Within r2SCAN+rVV10, SrC₃ [P2₁/c, no. 14] is found to have a net moment of 0.00 μB per atom.
Within DFT (r2SCAN), the (102) surface plane of YMnC [P4₂/nnm, no. 134] is found to have a work function of 2.97 eV.
Within DFT (r2SCAN), Sr3Y2Sb4 [P1] is found to have a density of 5.14 g/cm³, an energy above competing phases of 67 meV/atom and a cohesive energy of 3.90 eV/atom.
Within PET-MAD, harmonic, on a structure that the potential relaxed and DFT didn't, Mo₂PdCu [Pmma, no. 51] is found to have a lowest optical phonon at Γ (negative if imaginary) by a learned potential of 6 cm⁻¹, a highest phonon at Γ without the LO shift by a learned potential of 237 cm⁻¹, a lowest phonon among the waves that double the cell (negative if imaginary) by a learned potential of -31 cm⁻¹, a most imaginary phonon (negative, or 0 if there is none) by a learned potential of -31 cm⁻¹ and a top of the phonon spectrum by a learned potential of 237 cm⁻¹.
In experiments on VB2 (P6/mmm), the density is 5.1 g/cm³ (AlB2 type, X-ray density) and the cohesive energy is 6.43 eV per atom (hexagonal, atomization energy from thermochemical data at 298 K). AlB2-type VB₂ was studied in DFT (r2SCAN), where its density equals 5.18 g/cm³, its cohesive energy equals 6.46 eV/atom and its states at Fermi level equals 0.394 per eV per atom.
RbBaLuSeO₆ [F-43m, no. 216] was studied in hybrid DFT (HSE06), where its calculated least direct gap equals 3.47 eV.
In the lab, AlBO3 (R-3c) shows a bulk modulus of 207.2 GPa (synchrotron powder XRD in a diamond anvil cell at room temperature). calcite-type AlBO₃ [R-3c, no. 167] was studied in DFT (r2SCAN), where its bulk modulus equals 227 GPa.
The (110) surface plane of Ba₂SrSeO₆ [Fm-3m, no. 225] was studied in DFT (r2SCAN), where its surface energy equals 0.94 J/m².
Y₂CoSnO₆ [R3, no. 146] was studied in r2SCAN+U+rVV10, where its volume equals 12.5 Å³ per atom.
Pt₄CuSb₃ [R-3m, no. 166] was studied in r2SCAN+rVV10, where its net moment equals 0.00 μB per atom.
Within DFT (r2SCAN), Sr₅P₂O₂ [P4₂/mbc, no. 135] is found to have a calculated least direct gap of 2.07 eV.
Within hybrid DFT (HSE06), RbSc₃In₃(NO₂)F₂₀ [Pm, no. 6] is found to have a calculated band gap of 5.07 eV.